formula	space group	system	method	result	observed
ordered MgGe0.5Si0.5N2	Pc	-	DFT (PBE)	calculated energy gap 3.47 eV	-
AgGaSeTe	P3m1	at the lattice parameters of InGaSeTe	PBE+D3(BJ)	mean nearest-neighbor separation 2.580 Å; average Ag-site bond length (4 nearest neighbors) 2.589 Å	-
Cs3CoBr5	I4/mcm	(001) plane strained biaxially by -1%	DFT (PBE)	cell volume per atom 41.2 Å3/atom	unstrained Cs3CoBr5 (I4/mcm): volume 37.39 Å³/atom (diffraction)
tetragonal lanthanum oxide chloride	P4/nmm	(001) plane strained biaxially by +1.5%	DFT (PBE)	lowest optical phonon frequency at Γ (imaginary shown as negative) 90.46 cm⁻¹; mean electronic dielectric constant ε∞ 4.291; static refractive index n(0) averaged over directions 2.071; birefringence (ne − no) -0.060	-
SiPBr	Ima2	+2% uniaxial strain parallel to [001]	HSE06@PBE	calculated lowest direct bandgap 1.917 eV	-
ordered W0.5Mo0.5GeSi	Cm	(010) plane strained biaxially by +2.4%	DFT (r2SCAN)	density of states within about 0.2 eV of the Fermi energy 0.149 states/eV per atom; strain energy 22.15 meV atom⁻¹; direction-averaged in-plane stress σip (positive for tension) 9.943 GPa	-
SnSSe	Cc	-0.8% uniaxial strain parallel to [010]	DFT (PBEsol)	strain energy 0.071 meV atom⁻¹; uniaxial stress σ (positive in tension) -0.068 GPa	-
MnCo3	P4/mmm	-	DFT (PBEsol)	density ρ 8.769 g cm⁻³; mean nearest-neighbor separation 2.418 Å; lattice constant a 2.776 Å; c 5.694 Å; average Co-site bond length (8 nearest neighbors) 2.420 Å	-